Benchmark for UGeS (P4/nmm)

Volume
- calculated, rVV10: 20.87 Å³/atom
- calculated, DFT-r2SCAN: 21.15 Å³/atom
- calculated, DFT-PBEsol: 18.73 Å³/atom
- calculated, HSEsol: 20 Å³/atom
- calculated, DFT-HSE06: 20.57 Å³/atom
- calculated, MACE-MPA-0 (machine-learned potential): 19.6 Å³/atom
- experiment: 20.11 Å³/atom (diffraction)

Lattice constant a
- calculated, DFT-PBEsol: 3.76 Å
- experiment: 3.82 Å (X-ray powder diffraction)

Density
- calculated, DFT-PBEsol: 10.13 g/cm³
- calculated, DFT-r2SCAN: 8.97 g/cm³
- experiment: 9.43 g/cm³ (tetragonal, X-ray density)